AlBN2(11-20) surface [P3m1, No. 156], t_film = 4.3 Å by DFT-HSE06 -> theoretical smallest direct gap 3.183 eV
Pb3SSeTe(11-20) surface [P3m1, No. 156], t_film = 6.6 Å by DFT-HSE06 -> theoretical smallest direct gap 1.401 eV
InGaS3 [C2/m], (110) surface, 11.0 Å film by DFT (LDA) (remark: doubtful: the gap is so narrow that the bands may be crossed or inverted) -> theoretical smallest direct gap 0.141 eV [lab value: bulk InGaS3 (P61): band gap = 2.73 eV (imaging spectroscopic ellipsometry)]
Al3BP4 [Cm], (010) surface, 5.6 Å film by DFT-PBE -> theoretical smallest direct gap 0.798 eV
In2Si2O7 [C2/m], (110) surface, 15.6 Å film by DFT-PBE -> theoretical smallest direct gap 2.584 eV
ordered In0.5Ga0.25Al0.25Sb(11-20) surface [R3m, No. 160], t_film = 4.6 Å by revPBE -> theoretical smallest direct gap 1.474 eV
Sb2SeTe2 [R3m, No. 160], sheet, thickness of 2 layers by optB88-vdW -> theoretical smallest direct gap 0.441 eV [lab value: bulk Sb2SeTe2 (alloy, R-3m): band gap = 0.24 eV (300 K, infrared transmission)]
CdInAlS4 [R3m, No. 160], sheet, 1 ML by r2SCAN+D3(BJ) -> theoretical smallest direct gap 1.569 eV
B3P2Sb [P3m1, No. 156] by HSE06@PBE -> theoretical smallest direct gap 2.220 eV
ferruccite (NaBF4) [Cmcm, No. 63] by DFT-PBEsol -> theoretical smallest direct gap 8.465 eV
Cd2ZnSeTe2 [Imm2, No. 44] by PBE0@PBE -> theoretical smallest direct gap 2.176 eV
PbSnSSe(11-20) surface [R3m, No. 160], t_film = 6.3 Å by DFT-HSE06 -> theoretical smallest direct gap 1.036 eV
Pb5SeTe4 [C2/m], (100) surface, 19.8 Å film by DFT-HSE06 -> theoretical smallest direct gap 1.248 eV
B2NP [R3m, No. 160] by SCAN -> theoretical smallest direct gap 1.643 eV
SiO2, (0001) film, ca. 7 Å thick, outermost oxygen exchanged for sulfur by PBE0@PBE -> theoretical smallest direct gap 4.848 eV
YNbO4(001) surface [P2/c, No. 13], t_film = 5.3 Å by HSE06@PBE -> theoretical smallest direct gap 6.078 eV [lab value: bulk YNbO4 (C2/c): optical gap = 4.1 eV (absorbance spectrum)]
BiSbSe3 [R3m, No. 160], sheet, thickness of 2 layers by DFT-HSE06 -> theoretical smallest direct gap 0.742 eV
AlBAs2 [R3m], (11-20) surface, 3.7 Å film by PBE0@PBE -> theoretical smallest direct gap 2.920 eV
PbSe [Cmcm, No. 63], sheet, 1 ML by PBE0@PBE -> theoretical smallest direct gap 2.561 eV [lab value: bulk PbSe (rocksalt, Fm-3m): smallest direct gap = 0.29 eV (300 K, direct)]
GaSb(110) surface, t_film = 8.8 Å by DFT-PBE -> theoretical smallest direct gap 0.872 eV [lab value: bulk GaSb (F-43m): band gap = 0.73 eV (298 K)]
chalcopyrite CuGaSe2 [I-42d] by HSE06+D3(BJ) -> theoretical smallest direct gap 1.367 eV [lab value: band gap = 1.7 eV (chalcopyrite, direct)]
alpha-quartz GeO2(0001) surface, t_film = 5.8 Å by DFT-HSE06 -> theoretical smallest direct gap 3.499 eV [lab value: bulk GeO2 (hexagonal, quartz type, P3121): band gap = 6.6 eV]
ordered Sc0.6Al0.4N(110) surface [C2/m, No. 12], t_film = 11.6 Å by DFT-PBEsol -> theoretical smallest direct gap 0.844 eV
ordered Bi2S0.5Se0.5Te2 [C2/m, No. 12] by DFT (LDA) (remark: doubtful: the gap is so narrow that the bands may be crossed or inverted) -> theoretical smallest direct gap 0.062 eV
ordered GaP0.4As0.6(11-20) surface [R3m, No. 160], t_film = 7.9 Å by DFT-PBEsol -> theoretical smallest direct gap 1.482 eV [lab value: bulk GaP0.4As0.6 (alloy, F-43m): band gap = 1.91 eV (300 K)]
Hf3ZrS8 [P2/m] by HSE06@PBE -> theoretical smallest direct gap 1.857 eV
Ge2N2O(110) surface [Imm2, No. 44], t_film = 11.8 Å by PBE+rVV10L -> theoretical smallest direct gap 1.838 eV
wurtzite GaAs(10-10) surface, t_film = 3.5 Å by PBE0@PBE -> theoretical smallest direct gap 3.237 eV [lab value: bulk GaAs (zincblende, F-43m): band gap = 1.43 eV]
wurtzite AlAs(11-20) surface, t_film = 12.0 Å by WC -> theoretical smallest direct gap 1.619 eV [lab value: bulk AlAs (F-43m): smallest direct gap = 3.0 eV (298 K)]
GaP(110) surface, t_film = 11.7 Å by HSE06@PBE -> theoretical smallest direct gap 2.539 eV [lab value: bulk GaP (F-43m): smallest direct gap = 2.74 eV]
ordered Hf0.5Zr0.5O2(010) surface [P21/m, No. 11], t_film = 5.4 Å by HSE06@PBE -> theoretical smallest direct gap 4.945 eV
Mo2S3Te [P21/m] by DFT-HSE06 -> theoretical smallest direct gap 1.697 eV